Cu3Co (space group Imm2); MACE-MPA-0 (machine-learned potential) (remark: without LO-TO splitting); maximum zone-center phonon frequency (no LO-TO splitting) 243 1/cm
rhombohedral ordered Sc0.5In0.5N (space group R-3m), uniaxially strained by -4.5% along [0001]; RPBE; frequency of the lowest Γ-point optical mode (negative values denote imaginary frequencies) 138.2 1/cm
BaFe2HfO6 (space group P4/mmm); LAK; total magnetic moment per atom 0.92 μ_B/atom
NiZrNb2O8 (space group P2); r2SCAN; maximum local spin moment 1.700 μB
rhombohedral PbSnBr4 (lead tin bromide) (space group R-3m); LDA; modulus of rigidity (Hill average) 8.84 GPa; VRH Young's modulus 23.23 GPa; stiffness matrix element C11 36.30 GPa; stiffness matrix element C12 15.40 GPa; stiffness matrix element C13 15.61 GPa
orthorhombic indium niobate (space group Cmmm); PBEsol; volume per atom 12.3 A^3/atom; vs experimental value: InNbO4 (P2/c): volume = 11.96 Å³/atom (diffraction)
tetragonal ordered PbHf0.5Ti0.5O3 (space group I4mm), 2.5 GPa; r2SCAN; computed bandgap energy 2.65 eV
trigonal Ni7Ge2Si2 (space group P3m1); r2SCAN; electronic DOS in a window of about ±0.4 eV centered on the Fermi energy 0.495 states/eV per atom
VF2 (space group P42/mnm), -1% biaxial strain in the (001) plane; PBE+U; harmonic average of the effective mass of holes over crystal directions 3.054 m0; maximum local spin moment 2.787 μB; strain energy 1.079 meV per atom; half-trace of the in-plane stress tensor (compression negative) -1.330 GPa
MgCd2ZnSe4 (space group P1); PET-OMat-S (machine-learned potential); incompressibility 46 GPa
rhombohedral TiNb3WC5 (titanium niobium tungsten carbide) (space group R3m); PBE; volume per atom 10.8 A^3/atom
tetragonal ordered Sc0.5Ga0.5N (space group P4/mmm), biaxial ε∥ = +1.5%, (001) plane; PBE; lattice constant a 3.163 Å; length of lattice vector c 4.386 Å; crystallographic density Dx 5.401 g cm⁻³; average nearest-neighbor distance ⟨dNN⟩ 2.193 Å; shortest Sc–neighbor distance in the first coordination shell 2.193 Å; longest Sc–neighbour distance in the first coordination sphere 2.236 Å
tetragonal ordered Li0.25Cs0.75Br0.25I0.25Cl0.5 (space group P4/mmm); PET-OMat-S (machine-learned potential) (remark: without LO-TO splitting); maximum zone-center phonon frequency (no LO-TO splitting) 125 1/cm
orthorhombic H2SeO4 (space group P2_12_12_1), uniaxially strained by +1% along [010]; r2SCAN+rVV10 (remark: doubtful); harmonic average of the effective mass of holes over crystal directions 4.384 m0
hexagonal LaPtSb (lanthanum platinum antimonide) (space group P-6m2); r2SCAN; volume per atom 25.6 A^3/atom
GeSc2Se2Te2 (space group Imm2), -1% uniaxial strain along [010]; PBEsol; longest Sc–neighbour distance in the first coordination sphere 2.911 Å; mean strain normal to the load axis 0.107 %
cubic Ba2TiSnO6 (barium titanium tin oxide) (space group Fm-3m), 8 GPa; revTPSS; computed bandgap energy 3.34 eV
monoclinic ordered Hf0.25Ti0.75N (space group C2/m), biaxial ε∥ = -2.4%, (100) plane; PBEsol; longest Hf–neighbour distance in the first coordination sphere 2.217 Å; strain along the (100) plane normal 1.833 %
layered α-lithium aluminate; MACE-MPA-0 (machine-learned potential); volume per atom 8.3 A^3/atom; vs experimental value: LiAlO2 (P41212): volume = 10.43 Å³/atom (345 K, diffraction)
AuSi4 (space group Ccce), at 5 GPa; PBEsol; density of states at the Fermi level 0.397 states/eV per atom
Sc2SSeTe, ultrathin sheet; PBE; harmonic average of the effective mass of holes over crystal directions 0.186 m0
rhombohedral thallium bismuth sulfide (space group R-3m), biaxial ε∥ = +1.5%, (0001) plane; r2SCAN; strain energy 2.695 meV per atom; half-trace of the in-plane stress tensor (compression negative) 1.122 GPa
orthorhombic YSc2N3 (yttrium scandium nitride) (space group Immm); PBEsol (remark: without LO-TO splitting); maximum zone-center phonon frequency (no LO-TO splitting) 547 1/cm
Ba2PrSbO6 (space group Fm-3m), +0.8% biaxial strain in the (110) plane; SevenNet-l3i5 (machine-learned potential); volume per atom 16.7 A^3/atom